First-principles data

Ba₃Fe₂O₅Se (P4/mmm), cell parameters taken from Ba₃Fe₂O₅Te | PBE | net magnetic moment: 0.77 μB/atom
CaMn₄O₉ (P4/n) | r2SCAN | net magnetic moment: 0.86 μB/atom
rutile molybdenum dioxide (P4₂/mnm), uniaxial [001] strain of +3.6% | PBEsol | net magnetic moment: 0.66 μB/atom
lithium cobalt phosphate (I4̄) | MS2 | net magnetic moment: 0.43 μB/atom; vs measured: LiCoPO4 (olivine, orthorhombic, Pnma): saturation moment per atom = 0.5143 μB (along b, pulsed-field magnetization)
Cr2MnPt3Ni2 (Cmmm) | LDA (remark: not the ground state) | net magnetic moment: 0.75 μB/atom
Ca₃MnO₄ (P4/mmm) | PBEsol (remark: not the ground state) | net magnetic moment: 0.62 μB/atom
In₂V₂O₃S₃ (C2), antiferromagnetic order between adjacent (100) planes | PBE+U | net magnetic moment: 0.00 μB/atom
Mn₂Ni₂Au₂Ge₇ (C2/m) | PBE | net magnetic moment: 0.35 μB/atom
La₂CdMoO₆ (R3̄), -3% biaxial (0001) strain at constant perpendicular cell length | PBEsol | net magnetic moment: 0.20 μB/atom
Li₄VF₈ (P2) | r2SCAN | net magnetic moment: 0.08 μB/atom
VNiSi (F4̄3m) | LDA | net magnetic moment: 0.25 μB/atom
rutile NiF2 (P42/mnm), +2.4% biaxial strain in the (001) plane | PBE+U | net magnetic moment: 0.00 μB/atom